First-principles data

TaCaBa2O6 (space group C2/m); r2SCAN meta-GGA; a: 10.40 angstrom; lattice parameter b: 5.999 angstrom; c: 6.039 angstrom; crystallographic density Dx: 6.391 g/cm³; mean NN distance: 2.170 angstrom; ∠(a, c) of the conventional cell: 125.4 deg
V2CAsP (space group P2/m); DFT-LDA; electronic DOS in a window of about ±0.4 eV centered on the Fermi energy: 0.460 states/eV per atom
RbIrSe2 (space group R3m); DFT (PBEsol); calculated bandgap energy: 0.88 eV
InSnSe3 (space group P-31m); HSE06+D3(BJ); calculated smallest valence-to-conduction band gap at the same k-point: 1.318 eV
cadmium thiogallate (Ga2CdS4); r2SCAN meta-GGA (remark: without LO-TO splitting); top zone-centre optical mode: 363 cm^-1 [lab value: highest zone-centre phonon 363 cm⁻¹ (single crystal, room-temperature Raman)]
WTi2Si6 (space group C222); DFT (PBEsol); electronic DOS in a window of about ±0.2 eV centered on the Fermi energy: 0.274 states/eV per atom
AgCl (space group P63mc); PET-OMat-S (machine-learned potential); lowest q = 0 optical phonon frequency ν_opt (minus sign if imaginary): 25.72 cm^-1
BaRh2Sb2 (space group I4/mmm); r2SCAN meta-GGA; volume: 25.0 Å³ per atom
Zn7HgS8 (space group P3m1); TASK; CBM effective mass: 0.38 m₀
CuNa2As (space group Cmcm); SevenNet-l3i5 (machine-learned potential) (remark: without LO-TO splitting); top zone-centre optical mode: 263 cm^-1
LaSeO (space group I4/mmm); HSE06 hybrid DFT; calculated bandgap energy: 2.16 eV
SnHf2S3Te3 (space group P3m1); rVV10; lowest q = 0 optical phonon frequency ν_opt (minus sign if imaginary): 15.21 cm^-1
Ru3Al5 (space group Amm2); HSE06 hybrid DFT; calculated bandgap energy: 0.00 eV
Sn3Ag2 (space group P-3m1); AM05; volume: 23.7 Å³ per atom
Li6PO5F (space group F-43m); r2SCAN meta-GGA (remark: doubtful); orientationally averaged effective hole mass (harmonic average): 4.464 m₀
BiNb2Li3O9 (space group P-3m1); optB88-vdW; heat of formation: -2.21 eV/atom
Ba4N2BrI (space group R-3m); PET-MAD-S 1.6 (machine-learned potential) (remark: without LO-TO splitting); top zone-centre optical mode: 370 cm^-1
Al3Cu4Ru (space group P3m1); OFR2; electronic DOS in a window of about ±0.2 eV centered on the Fermi energy: 0.458 states/eV per atom
Ti2LaNaO6 (space group R3); rev-vdW-DF2 (remark: doubtful); CBM effective mass: 0.88 m₀
AuAgPt2 (space group P2/m), biaxially strained by +1% in the (001) plane; r2SCAN meta-GGA (remark: without LO-TO splitting); top zone-centre optical mode: 188 cm^-1
TiHf3Mo2C3 (space group P3m1); optPBE-vdW; electronic DOS in a window of about ±0.2 eV centered on the Fermi energy: 0.975 states/eV per atom
RuSrP (space group P4/nmm); SCAN; electronic DOS in a window of about ±0.2 eV centered on the Fermi energy: 0.517 states/eV per atom
Ca3YAu4Li4 (space group Cm); r2SCAN meta-GGA; crystallographic density Dx: 6.570 g/cm³; mean NN distance: 2.770 angstrom; a: 8.910 angstrom; lattice parameter b: 7.555 angstrom; c: 8.883 angstrom; ∠(a, c) of the conventional cell: 120.0 deg
rutile SnO2 (space group P42/mnm), biaxially strained by -0.75% in the (100) plane; HSE06 hybrid DFT; c: 3.165 angstrom; crystallographic density Dx: 6.981 g/cm³; mean NN distance: 2.052 angstrom; shortest center-to-vertex distance in the O coordination polyhedron: 2.052 angstrom; first-shell O bond distance (max.): 2.059 angstrom; ε⊥ (normal to the (100) plane): 0.954 % [lab value: unstrained SnO2 (cassiterite, P42/mnm): density 6.992 g/cm³ (299 K, X-ray diffraction); unstrained SnO2 (tetragonal, P42/mnm): a = 4.738, c = 3.187 Å]